formula & space group & system & method & remark & result & observed \\
\hline
2H-TaS2 & P6_3/mmc & 2D form, 2-layer & PBE+D3(BJ) & - & electronic density of states near the Fermi level (within about 0.2 eV) 0.742 states/eV per atom & - \\
AgPS3 & C2/m & (110) surface, 11.3 Å film & PBE+D3 & - & E_vac − E_VBM 5.8 eV & - \\
TiNi3As4 & P-3m1 & Ta substituting for Ti, 1 in 4 & PBEsol & - & unit-cell parameter a 3.557 angstrom; cell length c 10.65 angstrom; average of the 8 shortest interatomic distances from the doping site 2.663 angstrom; change in cell volume per atom 0.302 % & - \\
ScBiSb2Te6 & - & neutral Te monovacancy (V_Te) (site 2 of 6) in a sheet, supercell of 20 atoms & r²SCAN+rVV10 & doubtful & electron affinity (EA) 4.6 eV & - \\
Cu3TeS3Cl & Cm & with +0.5% equibiaxial strain applied parallel to (11-20) & PBE & - & unit-cell parameter a 8.150 angstrom; b lattice parameter 7.412 angstrom; cell length c 5.531 angstrom & - \\
Fe-Co-Ni compound Fe2CoNi & P4/mmm & (110)-oriented surface, 5.1 Å thin film & vdW-DF-C09 & - & net magnetic moment μ 1.8 μ_B/atom & - \\
Pd5PtZnAl & P4/mmm & - & PBEsol & - & mean atomic volume 14 Å³/atom & - \\
beta-Sn3N4 & - & - & PBE & - & bulk elastic modulus 104 GPa & Sn3N4 (γ, spinel, Fd-3m): bulk modulus 149 GPa (equation of state) \\
strontium barium niobium oxide SrBaNb2O6 & Fm-3m & neutral O monovacancy (V_O), supercell of 30 atoms & PBE & - & average outward relaxation of the first-neighbor shell around the defect 0.001 angstrom; maximum host-atom displacement 0.014 angstrom & - \\
SnP3 & R-3m & neutral P interstitial, 32-atom cell, P-rich & PBE & - & energy of formation 1.8 eV & - \\
magnesium zinc oxide MgZn2O3 & P3m1 & - & HSE06@PBE & - & calculated smallest direct gap 3.064 eV & MgZn2O3 (alloy, P63mc): band gap 3.99 eV (film, optical transmission) \\
BN & P-6m2 & 2D form, 2-layer & HSE06 & - & calculated VBM–CBM gap 5.7 eV & BN (P-6m2): optical gap 5.83 eV (film, 1 layer, UV-vis absorption) \\
AlIn3Sb3As & R3m & - & PBEsol & - & volumetric mass density 5.342 g/cm³; average nearest-neighbour interatomic distance 2.640 angstrom; unit-cell parameter a 8.948 angstrom; cell length c 10.91 angstrom; average distance between As and its 4 nearest neighbours 2.639 angstrom; average distance between Sb and its 4 nearest neighbours 2.772 angstrom & - \\
Hf2WTiC4 & C2/m & (010) surface, 6.4 Å film & PBE & - & work function 3.7 eV & - \\
Nb4WCN4 & P3m1 & - & r²SCAN & - & unit-cell parameter a 2.951 angstrom; cell length c 14.37 angstrom & - \\
Mo-Ru compound MoRu & P-6m2 & (11-20)-oriented surface, 5.5 Å thin film & PBEsol & - & work function 4.4 eV & - \\